With r2SCAN+rVV10, we obtain for Dy3Si2O6Cl5 (C2/m) (remark: 4f moments left out) a net magnetic moment μ of 0.0 μ_B/atom. Calculations on selenium oxybromide (P21) with r2SCAN+D4 yield an atomic volume of 28 Å³/atom. With r2SCAN+U, we obtain for Fe4CoNiO8 (R3m) a density of 5.21 g/cm^3 and a decomposition energy (negative if stable) of 68 meV atom⁻¹. With GGA-PBEsol, we obtain for Ni5NbTe2 (I4/mmm) (compare: mixture) a V_0 (PBEsol) of 15.81 Å³/atom and a PBEsol formation energy of -0.258 eV per atom. Calculations on CaLu2O4 (R3m) with r²SCAN yield an E_form of -3.5 eV per atom. Calculations on Ni2Y3Ge3Si (Cm) with r²SCAN yield an E_form of -0.8 eV per atom. With r²SCAN, we obtain for lithium indium oxide (R-3m) a K_0 of 106 GPa. With r²SCAN, we obtain for Be3CuEu2Ge4 (P-4m2) a K_0 of 83 GPa. With GGA-PBE, we obtain for CrSO4 (C2/c) a maximum atomic magnetic moment μ_max of 3.04 μ_B, a saturation magnetization of 0.00 T and an energy of the lowest non-ferromagnetic order relative to the ferromagnetic state of -7 meV per magnetic atom. Calculations on BiPtSc (F-43m) with r2SCAN+D4 yield an E_form of -1.1 eV per atom. Calculations on spinel MgLu2Se4 with r²SCAN yield a high-frequency dielectric constant ε_∞ (r2SCAN) of 5.71. With HSEsol, we obtain for CuAgCs2Cl6 (I4/mmm) a net magnetic moment μ of 0.0 μ_B/atom. With r²SCAN, we obtain for LaRhN (P42/mmc) an atomic volume of 18 Å³/atom. Calculations on Ba2CuSbTe (P63/mmc) with r²SCAN yield an E_form of -1.3 eV per atom. Experiment gives PdPb2 (I4/mcm) a volume of 22.95 Å³/atom (diffraction). Calculations on PdPb2 (I4/mcm) with r2SCAN+rVV10 yield an atomic volume of 23 Å³/atom. Calculations on Re4EuB4 (P42212) with GGA-PBE yield a maximum atomic magnetic moment μ_max of 6.48 μ_B, a saturation magnetization of 0.65 T, a modulus of the electron spin polarization P(E_F) of 29 % and an energy of the lowest non-ferromagnetic order relative to the ferromagnetic state of 0.0 meV per magnetic atom.